First-principles data

crystal, symmetry, case, experiment, method, remark, result
Mg8SeTe7, P3m1, -, -, PBEsol, -, hole eff. mass (directional harmonic avg.) 0.596 m_0
Li2MgZnH6, R3, at 3 GPa, -, N12, without LO-TO splitting, highest phonon wavenumber at q = 0 (without LO–TO splitting) 1517 cm^-1
Cs2P2SO5, #44, "(001) in-plane biaxial strain of +2%, no out-of-plane cell relaxation", -, PET-OMat-S (machine-learned potential), -, strain energy 1.820 meV/atom; direction-averaged in-plane stress σ_ip (positive for tension) 0.535 GPa
Nb2C, #58, -, "Nb2C (hcp, P63/mmc): resistivity 65 μΩ cm (298 K)", r2SCAN, -, room-temperature resistivity 21.0 μΩ·cm
ZrTiSnS6, P3m1, -, -, PET-OMAD-S+D3(BJ) (machine-learned potential), -, minimum optical phonon frequency ω_min at the Γ point (imaginary modes negative) 34.48 cm^-1
La2W2O9, P-1, -, -, r2SCANh, -, calculated band gap E_g 4.27 eV
Pb3Ta2O8, #166, lattice fixed to that of Ba3Ta2O8, -, HSE06, without LO-TO splitting, highest phonon wavenumber at q = 0 (without LO–TO splitting) 910 cm^-1
SrTiN2, #129, -, -, r2SCAN, -, atomic volume 14.6 Å³ per atom
NbRhPtCu, #119, -, -, r2SCAN, -, atomic volume 14.5 Å³ per atom
Hf3Te2, I4/mmm, -, -, rVV10, -, atomic volume 25.7 Å³ per atom
CdZnS2, #160, shear strain of +3% between the [0001] and [11-20] directions, -, PBEsol, without LO-TO splitting, highest phonon wavenumber at q = 0 (without LO–TO splitting) 334 cm^-1
SnSiGe2, #25, "ε_[100] = -2.4%, uniaxial", -, r2SCAN, -, atomic volume 24.6 Å³ per atom
CaAl2Si2-type BaCd2As2, P-3m1, -, "band gap 0.4 eV (CaAl2Si2-type trigonal, ceramic, four-probe electrical resistivity versus temperature)", HSE06, -, calculated smallest direct gap 0.946 eV
Ti2Pd2GeSi, #160, -, -, PBEsol, -, minimum optical phonon frequency ω_min at the Γ point (imaginary modes negative) 101.4 cm^-1; average lattice thermal conductivity at room temperature 24.13 W m⁻¹ K⁻¹; lattice contribution to the thermal conductivity normal to the c axis at room temperature 24.84 W m⁻¹ K⁻¹; c-axis phonon thermal conductivity κ_ph at room temperature 22.71 W m⁻¹ K⁻¹; lattice thermal conductivity (κ_xx + κ_yy + κ_zz)/3 at room temperature with one isotope per element 25.67 W m⁻¹ K⁻¹
BaPbGa2Al2Se8, P422, -, -, HSE06, -, highest zone-center phonon frequency of the computed cell 401.1 cm^-1; alloy formation enthalpy from the P4/nbm parent compounds PbGaAlSe4 and BaGaAlSe4 4.184 meV/atom
AgIn5S4Se4, #111, -, -, r2SCAN, -, electron effective mass 0.17 m_0
Al5PAsSb3, #44, under an applied pressure of 1 GPa, -, rev-vdW-DF2, -, atomic volume 26.0 Å³ per atom
BaRhGa3, #107, -, -, optB88-vdW, -, "near-Fermi-level density of states (DOS, window half-width ≈ 0.2 eV) 0.609 states/eV per atom"
BaCaZnTe3, #63, shear strain of +6.75% between the [001] and [100] directions, -, r2SCAN, without LO-TO splitting, highest phonon wavenumber at q = 0 (without LO–TO splitting) 204 cm^-1
PdNiGaAl, #99, -, -, HSE06, -, E_f -0.74 eV/atom
GeH3Cl, #36, under an applied pressure of 3 GPa, -, HSE06+D3, -, calculated band gap E_g 5.93 eV
In3AlO6, #187, "ε_[11-20] = +0.8%, uniaxial", -, PBEsol, -, strain energy 0.300 meV/atom; uniaxial tensile stress (negative in compression) 1.150 GPa
Hf2ZrRh, #123, -, -, rSCAN, -, "near-Fermi-level density of states (DOS, window half-width ≈ 0.2 eV) 0.906 states/eV per atom"
La4Cu3Ge, #25, ε_biax = +2.4% in the (001) plane, -, HSE06, -, "near-Fermi-level density of states (DOS, window half-width ≈ 0.2 eV) 0.846 states/eV per atom; strain energy 4.353 meV/atom; direction-averaged in-plane stress σ_ip (positive for tension) 1.305 GPa"